DFT results

Formula  Symmetry  Case  Method  Remark  Result  experiment
AlSiGeNbO8  I-4m2  -  revTPSS  -  CBM effective mass 1.68 m₀  -
CuS  P42/mmc  -  revPBE  -  DOS within ~0.2 eV of EF 0.385 states/eV per atom; mean carrier speed at the Fermi energy 6.309 10⁵ m/s  -
BaIn2  P4/nmm  under uniaxial strain of -3% in the [110] direction  PBE+D3  -  cell volume per atom 33.5 Å³ per atom  -
Cd4HgZnS6  Cm  at 2 GPa  PBE  -  cell volume per atom 24.3 Å³ per atom  -
BP  Fmm2  -  GFN1-xTB (tight binding)  -  cell volume per atom 16.1 Å³ per atom  BP (F-43m): volume = 11.77 Å³/atom (diffraction)
GaAlSeO6  P-421m  -  PBE  -  theoretical band gap 0.55 eV  -
In4TeSeS2  -  2D form  B3LYP+D3(BJ)-ATM  doubtful  CBM depth below vacuum 3.98 eV  -
W2Mo  P-3m1  (0001) in-plane biaxial strain of +3%  PBEsol  -  theoretical band gap 0.00 eV  -
SnGa  P63mc  -  PBEsol  -  E_form 0.16 eV per atom  -
CaMnO2  C2/m  -  LDA  -  magnetic moment 0.00 Bohr magnetons per atom  -
TiTaRu2  P4/mmm  +1% uniaxial strain along [001], other dimensions held  PBEsol  -  DOS within ~0.2 eV of EF 0.790 states/eV per atom; mean carrier speed at the Fermi energy 3.243 10⁵ m/s; E_strained − E_unstrained 1.196 meV atom⁻¹; σ (uniaxial, tension positive) 3.169 GPa  -
Sc3BAlN5  Cm  -  HSE03  -  theoretical minimum vertical band gap 2.100 eV  -